DFT results

According to DFT-LDA, Rb2PdH6 in Fm-3m has a volume of 15.7 Å³ per atom.
At the r2SCAN meta-GGA level, Pb4SeSTe2 in I-4 shows a volume of 42.7 Å³ per atom.
At the HSE06 hybrid DFT level, NbMo2Pt2Si6 in Cm shows a volume of 14.3 Å³ per atom.
According to DFT (PBEsol), Pb5Ge4Si7 in Pm has a volume of 25.6 Å³ per atom.
At the r2SCAN meta-GGA level, Rb2WClI2Br3 in Fmm2 (+1% axial strain in the [100] direction) shows a volume of 35.1 Å³ per atom.
Experiment gives unstrained BiTe (Fm-3m) a volume of 33.85 Å³/atom (diffraction). According to GFN1-xTB (tight binding), bismuth monotelluride (BiTe) in Fm-3m (under biaxial strain of +0.75% in the (001) plane) has a volume of 30.9 Å³ per atom.
In experiments on unstrained MgAl2O4 (Fd-3m), the volume is 9.45 Å³/atom (diffraction). According to r2SCAN meta-GGA, magnesium aluminate spinel (+0.75% axial strain in the [111] direction) has a volume of 9.5 Å³ per atom.
At the rev-vdW-DF2 level, GaBN2 in Aem2 (at 4 GPa) shows a volume of 10.0 Å³ per atom.
At the DFT (PBEsol) level, Mg3Ag2P2S in P4/mmm (at 12 GPa) shows a volume of 15.7 Å³ per atom.
At the r2SCAN meta-GGA level, Sc6As4TeS in C2/m (-2% axial strain in the [001] direction) shows a volume of 20.6 Å³ per atom.
At the SG4 level, In5N3As2 in C2 shows a volume of 19.6 Å³ per atom.
At the DFT-LDA level, Sc2C in P-3m1 shows a volume of 17.0 Å³ per atom.